First-principles data

When KMo2AgC2 in P-6m2 (+1.5% uniaxial strain along [0001]) is calculated with RPBE, the V/N is 16.4 Å³/atom.
In experiments on unstrained NbN (P-6m2), the volume is 10.44 Å³/atom (diffraction). When WC-type NbN (+1.5% biaxial strain in the (0001) plane) is calculated with SCAN, the V/N is 11.0 Å³/atom.
We ran SevenNet-l3i5 (machine-learned potential) on Ag3Pt in Pm-3m, no. 221 (+1.5% biaxial strain in the (001) plane) and found that its V/N is 17.4 Å³/atom.
When FeMnP2S6 in C2, no. 5 (+2.25% uniaxial strain along [010]) is calculated with rev-vdW-DF2, the V/N is 19.2 Å³/atom.
When ScYSi2O7 in C2, no. 5 (-1% biaxial strain in the (001) plane) is calculated with PET-OMAD-S (machine-learned potential), the V/N is 12.0 Å³/atom.
We ran PBE on Zn3SnO4 in P3m1, no. 156 and found that its V/N is 13.9 Å³/atom.
When SnHgLu in F-43m, no. 216 is calculated with PBE, the V/N is 27.5 Å³/atom.
When WTiSi4 in Amm2, no. 38 (+2% uniaxial strain along [100]) is calculated with PET-MAD-S 1.6 (machine-learned potential), the V/N is 13.8 Å³/atom.
We ran GFN1-xTB (tight binding) on Al2Ga2InAs5 in I-4m2, no. 119 (+2% biaxial strain in the (001) plane) and found that its V/N is 23.7 Å³/atom.
Experimentally, NaCu3F7 (C2/c) has a volume of 12.06 Å³/atom (diffraction). When NaCu3F7 in C2/c is calculated with PBE (remark: doubtful), the V/N is 12.8 Å³/atom.
We ran PBEsol on FeMnP2 in Pmn2_1, no. 31 and found that its V/N is 11.0 Å³/atom.
When V2Al2In2O9 in Pbam, no. 55 is calculated with PBE+U, the V/N is 12.1 Å³/atom.
When RhO2 in P4_2/mnm, no. 136 (+1.5% uniaxial strain along [110]) is calculated with PBEsol, the V/N is 10.3 Å³/atom.
We ran MACE-MPA-0 (machine-learned potential) on FeRuBi2O6 in C2/m, no. 12 and found that its V/N is 13.1 Å³/atom.
When Cd2STe in P4/mmm is calculated with CHGNet 0.3.0 (machine-learned potential), the V/N is 25.5 Å³/atom.
We ran LDA on NiPdPt2Si4 in Pm, no. 6 (-0.5% biaxial strain in the (010) plane) and found that its V/N is 13.8 Å³/atom.
When AlInAs2 in P3m1, no. 156 is calculated with r2SCAN, the V/N is 25.5 Å³/atom.
When Mg6As3Bi in R-3m, no. 166 (-0.75% biaxial strain in the (0001) plane) is calculated with PBEsol, the V/N is 24.7 Å³/atom.
We ran r2SCAN on TaMnZn in Ama2 and found that its V/N is 13.8 Å³/atom.
When ReWS2Se2 in R3m, no. 160 is calculated with optB88-vdW, the V/N is 19.6 Å³/atom.
We ran PET-OMat-S (machine-learned potential) on Rb2Zn3GeAs4 in C222 and found that its V/N is 25.9 Å³/atom.
As measured, unstrained AgMg (Pm-3m) has a volume of 16.85 Å³/atom (diffraction). We ran PBE+SOC on B2 AgMg in Pm-3m, no. 221 (+1.5% uniaxial strain along [110]) and found that its V/N is 18.8 Å³/atom.
When Zn3Mn2La in Cmcm, no. 63 is calculated with PBE, the V/N is 18.8 Å³/atom.
When Al4N3P in P-43m is calculated with PBEsol, the V/N is 12.6 Å³/atom.
When unstrained Ti3Ag (P4/mmm) is measured, the volume is 17.31 Å³/atom (diffraction). We ran PBE on Ti3Ag in Pm-3m (+2% biaxial strain in the (001) plane) and found that its V/N is 17.4 Å³/atom.
As measured, unstrained CuSe (P63/mmc) has a volume of 19.31 Å³/atom (diffraction). When CuSe in P4/nmm, no. 129 (-0.8% uniaxial strain along [110]) is calculated with PBE+D3(BJ), the V/N is 18.0 Å³/atom.
When W5Mo2 in C2/m (-0.8% biaxial strain in the (010) plane) is calculated with PBE, the V/N is 15.9 Å³/atom.
We ran Stillinger-Weber (force field) on HgCdS2 in R3m, no. 160 and found that its V/N is 25.0 Å³/atom.
When Ga2Ca3N4 in C2/c, no. 15 is calculated with PBE, the V/N is 14.0 Å³/atom.
Measurements on unstrained TiO2 (P42/mnm) find a volume of 10.40 Å³/atom (diffraction). We ran GFN1-xTB (tight binding) on TiO2 in P6222 (-2% biaxial strain in the (10-10) plane) and found that its V/N is 16.7 Å³/atom.
When FePd in Pm-3m is calculated with PBEsol (remark: not the ground state), the V/N is 13.5 Å³/atom.
When FeCoSe2 in P-4m2, no. 115 is calculated with rev-vdW-DF2, the V/N is 17.9 Å³/atom.